[r2SCAN+rVV10 with HSE06 band edges] Gd₃NbO₇ (100)/GaSb (110) heterojunction (remark: 4f levels left out): valence offset (film less substrate) = -2.93 eV, conduction offset (film less substrate) = 0.711 eV
[r²SCAN] tetragonal TlLaF₄ [No. 123]: shear modulus = 25 GPa, Young's modulus = 66 GPa
[r2SCAN+rVV10] ScRh₃ (100)/cubic CdSe (100): shortest distance across = 2.37 Å, interface dipole = -1.12 eV
[a dielectric-dependent hybrid+SOC] LaAl₀.₅In₀.₅O₃/Sr₀.₅Pb₀.₅TiO₃ heterostructure, pseudomorphic on LaAl₀.₅In₀.₅O₃(001): hole barrier from the first layer into the second = -1.07 eV, computed first layer's gap = 6.27 eV, computed second layer's gap = 2.60 eV
[r2SCAN+rVV10 with HSE06 band edges] Fm-3m CaO(100) on Fdd2 Ag2O3(010): valence offset (film less substrate) = 0.191 eV, conduction offset (film less substrate) = 3.80 eV
[r2SCAN+rVV10] AgYTe₂ (101)/SnSe (100) [Pnma], lattice match 2: work of separation = 0.276 J/m², shortest distance across = 3.24 Å, interface dipole = 0.00722 eV
[a dielectric-dependent hybrid+SOC] β-Al1.5Ga0.5O3/β-Al0.5Ga1.5O3 on β-Al0.5Ga1.5O3(010): electron barrier from the first layer into the second = -1.01 eV, computed first layer's gap = 6.78 eV, computed second layer's gap = 5.58 eV
[r2SCAN+rVV10 with HSE06 band edges] hexagonal BN (0001)/AlF₃ (101̄1) heterojunction: valence offset (film less substrate) = 7.44 eV, conduction offset (film less substrate) = 2.21 eV
[r2SCAN with hybrid band edges] amorphous Ta0.6Al0.4O2.1 on GaN (remark: a learned potential made the glass; this method failed a lab check: barrier for electrons): electron barrier = 1.79 eV
[r²SCAN] orthorhombic Nb₂C [No. 62]: work of adhesion to GaN(10−10) by r2SCAN = 3.33 J/m²
[r2SCAN+rVV10] CrSi₂ (101̄0)/CuInS₂ (110): shortest distance across = 2.14 Å
[r2SCAN+rVV10] Fm-3m Cu(110) on P42/mnm GeO2(110): shortest distance across = 1.97 Å, interface dipole = -1.71 eV
[r2SCAN+rVV10] Y₂MoO₆ (100)/SrTiO₃ (100): work of separation = 1.39 J/m², shortest distance across = 1.99 Å, interface dipole = 0.0831 eV
[r2SCAN+rVV10] Ni (111) on a CeO₂ (111) (fluorite structure) substrate: spacing = 1.43 Å
[r2SCAN+rVV10 with HSE06 band edges] BaMgF₄ (010)/LaYO₃ (100) heterojunction: valence offset (film less substrate) = -3.58 eV, conduction offset (film less substrate) = -0.471 eV
[r2SCAN+rVV10 with HSE06 band edges] Ni₃Ge (110) on In₂O₃ (110) (remark: this method failed a lab check: a barrier's change between two metals on one substrate): electron barrier = -0.103 eV, hole barrier = 2.71 eV
[r2SCAN+rVV10] Sc₂S₃ (001)/CaGeN₂ (100): work of separation = 1.61 J/m², shortest distance across = 2.02 Å, interface dipole = 0.168 eV
[r²SCAN] IrRu/Al₂O₃ (remark: a learned potential made the glass): work function of the parted electrode = 4.75 eV, unrelaxed work of separation = 1.62 J/m²
[r²SCAN] Nb₃Ti/HfSiO₄ (remark: a learned potential made the glass): work function of the parted electrode = 3.64 eV, unrelaxed work of separation = 2.37 J/m²
[r2SCAN+rVV10 with HSE06 band edges] Ta (100) on SrCO₃ (101) (remark: this method failed a lab check: a barrier's change between two metals on one substrate): electron barrier = 1.54 eV, hole barrier = 4.86 eV
[r2SCAN+rVV10] Bi₂OS₂ (001)/Mg₃P₂ (100): work of separation = 0.421 J/m², shortest distance across = 2.40 Å, interface dipole = 0.355 eV
[r2SCAN+rVV10] MgB₂ (0001)/triclinic HfZrO₄ (001) [baddeleyite (001)] (remark: this method failed a lab check: work of separation): work of separation = 1.88 J/m²
[r2SCAN+rVV10] Immm LiC(011) on Fm-3m LiCl(100): work of separation = 0.505 J/m², shortest distance across = 2.32 Å, interface dipole = -0.408 eV
[r2SCAN+rVV10] Fm-3m Al(110) on Cmc21 Si2N2O(110), fit 2: shortest distance across = 1.85 Å, interface dipole = -0.427 eV
[r2SCAN+rVV10] V (110)/hexagonal MoS₂ (0001), lattice match 2 (remark: this method failed a lab check: work of separation): work of separation = 2.08 J/m²
[r²SCAN] tetragonal W₂B [No. 140]: volume = 12.3 Å³/atom; vs observed: volume 12.26 Å³/atom (diffraction)
[r2SCAN+rVV10] Au (111)/Sr₃V₂O₈ (0001): shortest distance across = 2.92 Å, interface dipole = 1.67 eV
[r2SCAN+rVV10 with HSE06 band edges] monolayer GaTe contacted by Ti (101̄0) (remark: the sheet didn't stay whole; this method failed a lab check: a barrier's change between two contacts, against spectra): electron barrier = 1.27 eV, hole barrier = 0.850 eV
[r2SCAN+rVV10] Nb₃Pt (100)/Cu (100): work of separation = 4.06 J/m², shortest distance across = 2.54 Å, contact potential = -0.0630 eV
[r2SCAN+rVV10 with HSE06 band edges] TiS₃ (001)/MgF₂ (100) heterojunction: valence offset (film less substrate) = 5.86 eV, conduction offset (film less substrate) = -2.69 eV
[r2SCAN+rVV10 with HSE06 band edges] NbSe₂ (0001) on CaMg₂As₂ (0001) (remark: this method failed a lab check: a barrier's change between two metals on one substrate): electron barrier = 1.79 eV, hole barrier = 0.0530 eV
[r2SCAN+rVV10] 2D heterostructure GeH/BiTeBr (remark: unreliable, as it has next to no gap): binding energy = 7.11 meV/Å², spacing = 2.64 Å, interface dipole = 0.0160 eV